As measured, ZnSiAs2 (chalcopyrite, I-42d) at ambient pressure has a band gap of 1.7 eV (298 K). With vdW-DF-cx, we obtain for chalcopyrite zinc silicon arsenide [I-42d] (at 3 GPa) a calculated E_gap of 1.2 eV.

With DD-r2SCANH, we obtain for Al2ScN3 [I-4m2] (at 2.5 GPa) a calculated E_gap of 4.2 eV.

Measurements on unstrained AgAlTe2 (I-42d) find a band gap of 2.3 eV. With r²SCAN, we obtain for silver aluminum telluride (AgAlTe2) [Pmn21] (+1.6% (100) biaxial strain) a calculated E_gap of 0.3 eV.

Calculations on CdAg2GeTe2Se2 [C2] (-1.5% (100) biaxial strain) with TASK yield a calculated E_gap of 0.7 eV.

With HISS, we obtain for Zn2Pb2BeTe5 [R3m] a calculated E_gap of 0.6 eV.

With HSE, we obtain for ordered Cs0.25K0.75H [I4/mmm] (at 3 GPa) a calculated E_gap of 3.3 eV.

Calculations on GaLuRb2Br5Cl [P1] with HSE yield a calculated E_gap of 4.4 eV.

With HISS, we obtain for Ir4YCa [F-43m] (+3% (001) biaxial strain) a calculated E_gap of 0.0 eV.